Calculated properties

1. lanthanum yttrium oxide (P2<sub>1</sub>/m, no. 11): LDA volume 14.2 Å3/atom
2. SrB<sub>4</sub>S<sub>7</sub> (Pmn2<sub>1</sub>, no. 31), La at the Sr position, 1/4 substitution: GGA-PBE (remark: doubtful: it includes the strain energy of another functional's geometry) substitution energy 0.95 eV
3. ZnSnSe<sub>2</sub> (R3m, no. 160), sheet, 1L nanosheet: HSE06@PBE calculated band gap 2.08 eV
4. HgCd<sub>2</sub>STe<sub>2</sub> (Imm2, no. 44), (010) surface, slab thickness = 4.5 Å: GGA-PBEsol electron affinity χ 4.11 eV
5. LuLi<sub>2</sub>Cl<sub>5</sub> (I4/m, no. 87), (100) surface, slab thickness = 8.1 Å: RPBE electron affinity χ 3.75 eV
6. MgGeBr<sub>6</sub>, Fe at the Ge position in a sheet, 1/4 substitution: revPBE (remark: doubtful) work function 6.67 eV
7. LaI3 (R-3): PBE0 calculated band gap 4.28 eV; vs expt.: LaI3 (Cmcm): band gap = 3.3 eV
8. Cu<sub>2</sub>CaO<sub>3</sub> (Pmmn, no. 59): optB88-vdW formation energy from the elements -1.62 eV per atom